| crystal | space group | functional | remark | result | expt. |
|---|---|---|---|---|---|
| Cd3HgS2Se2 | R3m | PET-MAD-S 1.6 (machine-learned potential) | - | C44 11.89 GPa; Poisson's ratio from the Hill-averaged bulk and shear moduli 0.375; aggregate compressional wave velocity V_P 3.493 km/s; transverse elastic wave velocity in the polycrystal 1.562 km/s; Θ_D (elastic) 174.3 K | - |
| NbLaO4 | C2/m | PBEsol | without LO-TO splitting | maximum zone-center phonon frequency (no LO-TO splitting) 798 cm^-1 | NbLaO4 (C2/c): highest zone-centre phonon 803 cm⁻¹ (at room temperature, by Raman spectroscopy, on a polycrystal) |